Simulation summary

DFT-LDA predicts that BAs (Fmm2) has a mean atomic volume of 18.2 A^3/atom. In the lab, BAs (F-43m) shows a volume of 13.63 Å³/atom (diffraction).
DFT-LDA predicts that Ba2LaTaO6 (R-3) has a mean atomic volume of 15.6 A^3/atom.
DFT-LDA predicts that Pb6SeS5 (C2/m) (under biaxial strain of +1.5% in the (010) plane) has a mean atomic volume of 25.3 A^3/atom.
GFN1-xTB (tight binding) predicts that B6N5P (P-62m) (pressurized to 6 GPa) has a mean atomic volume of 8.5 A^3/atom.